Simulation summary

Crystal	Space group	Case	measured	Theory	Remark	Result
Rb₂TiCl₄Br₂	I4/m	on the lattice of Rb2ZrCl4Br2	-	rSCAN	-	computed minimum direct band gap 2.283 eV
InGa5P3As3	P3m1	-	-	r2SCAN	-	ΔHf -0.43 eV/atom
AlSc4InN6	P3m1	-	-	PBEsol	-	cell volume per atom 10.9 Å^3/atom
CGe12Si3	P3m1	-	-	PET-OMAD-S (machine-learned potential)	-	C44 38.67 GPa; ν (Hill average) 0.257; empirically estimated Vickers hardness 6.522 GPa; isotropic aggregate VP 5.224 km s⁻¹; transverse wave speed cT in a polycrystalline solid 2.989 km s⁻¹; elastic Debye temperature θD 359.6 K
Rb₂Cs₂ThO₄	C2/m	-	-	PBEsol	without LO-TO splitting	ω_max(Γ) 495 cm-1
AgCuSc₂Se₄	I4̄2m	-0.75% uniaxial strain along [001]	-	r2SCAN	-	unit-cell parameter a 6.029 Å; unit-cell parameter c 11.32 Å; D_calc 4.658 g/cm^3; mean NN distance 2.495 Å; minimum first-shell distance around Sc 2.577 Å; longest Sc–neighbour distance in the first coordination sphere 2.577 Å
SnCGeSi₅	Pmm2	-	-	PBEsol	without LO-TO splitting	ω_max(Γ) 667 cm-1
CsHTe	P2₁/m	-	-	PBEsol	-	lowest zone-centre optic mode frequency (negative when imaginary) 13.70 cm-1; average ε∞ 3.539; direction-averaged n(0) 1.881
Sc₃PdNi₂	P4/mmm	-	-	r2SCAN	-	ΔHf -0.63 eV/atom
Ba2HgO2Br2	C2/m	+2.4% uniaxial strain along [001], other dimensions held	-	SevenNet-l3i5+D3(BJ) (machine-learned potential)	-	energy difference ΔE with respect to the unstrained lattice 2.516 meV/atom; uniaxial stress (tension positive) 1.210 GPa
La₂Rh₄ZnGe₃	P4̄m2	-	-	PBEsol	-	lowest zone-centre optic mode frequency (negative when imaginary) 64.14 cm-1
YScAg₄	C2/m	+0.5% biaxial strain in the (010) plane	-	r2SCAN	-	cell volume per atom 20.0 Å^3/atom
Li₂LuO₆Cl	R3̄	at 8 GPa	-	r2SCAN	-	cell volume per atom 9.3 Å^3/atom
SrAgSCl	P4/nmm	-1.2% uniaxial strain along [001]	-	PBE0	-	computed bandgap energy 2.88 eV
H₂SeCl	P1	-	-	HSE06+D3(BJ)	-	lowest zone-centre optic mode frequency (negative when imaginary) 32.12 cm-1
Rb₂TlKH₄	Cmmm	-	-	rev-vdW-DF2	-	lowest zone-centre optic mode frequency (negative when imaginary) -319.8 cm-1
TaRuO₄	Cmmm	-	-	r2SCAN	without LO-TO splitting	ω_max(Γ) 763 cm-1
LiNbO3-type ZnTiO3	R3c	-4.5% uniaxial strain along [0001], other dimensions held	-	r2SCAN	without LO-TO splitting	ω_max(Γ) 814 cm-1
Ti₂Nb₃N₅	P6̄m2	-	-	PBEsol	-	transverse wave speed cT in a polycrystalline solid 5.142 km s⁻¹; elastic Debye temperature θD 782.4 K
ZrAuAl	Amm2	-	-	PBEsol	doubtful: it relaxed to a cell whose proportions differ from the given one's by over 8%	electronic density of states near the Fermi level (within about 0.4 eV) 0.621 states/eV per atom
SrCaTe2	R3m	-	-	PBEsol on HSE06 bands+SOC	-	direction-averaged μe at 300 K 40.65 cm² V⁻¹ s⁻¹; in-plane (basal) electron mobility at 300 K 46.85 cm² V⁻¹ s⁻¹; c-axis component of the electron mobility tensor at 300 K 28.23 cm² V⁻¹ s⁻¹; 300 K hole mobility μp, avg. over crystal directions 38.42 cm² V⁻¹ s⁻¹; hole mobility perpendicular to the c axis at 300 K 34.83 cm² V⁻¹ s⁻¹; hole mobility parallel to c at T = 300 K 45.61 cm² V⁻¹ s⁻¹
MgCd2Se2Te	Cm	-	-	PET-OMAD-S (machine-learned potential)	-	cell volume per atom 29.6 Å^3/atom
wurtzite zinc telluride	-	+2.25% shear strain between [0001] and [1-100]	ZnTe (P63mc): band gap = 2.3 eV (nanostructure, micro-photoluminescence of single nanowires at room temperature)	r2SCAN	-	computed bandgap energy 1.81 eV
HfInZn	P4/nmm	-	-	PBEsol	without LO-TO splitting	ω_max(Γ) 156 cm-1
Mg₄HgSSe₄	R3m	-	-	r2SCAN	-	cell volume per atom 26.2 Å^3/atom
MoNbCSn	P3̄m1	-	-	PET-MAD-S 1.6 (machine-learned potential)	-	bulk modulus B 147 GPa
Cd₃Hg₂SeTe₄	R3m	-	-	r2SCAN	-	lowest zone-centre optic mode frequency (negative when imaginary) 16.37 cm-1
W₃V	Fm3̄m	-	-	PBEsol	-	electron-phonon coupling constant λ 0.193; electronic mean free path at T = 300 K 22.52 nm
CsPdH₃	P6₃/mmc	-	-	PBEsol	without LO-TO splitting	ω_max(Γ) 1444 cm-1
Ni3PdAg	C2/c	-	-	PET-OMat-S (machine-learned potential)	-	lowest zone-centre optic mode frequency (negative when imaginary) 67.22 cm-1
cadmium indium oxide (CdIn₂O₄)	P4̄2m	-	-	HSE06	-	computed bandgap energy 2.17 eV
lithium azide (LiN₃)	C2/m	-	-	DD-PBE0	-	computed minimum direct band gap 6.965 eV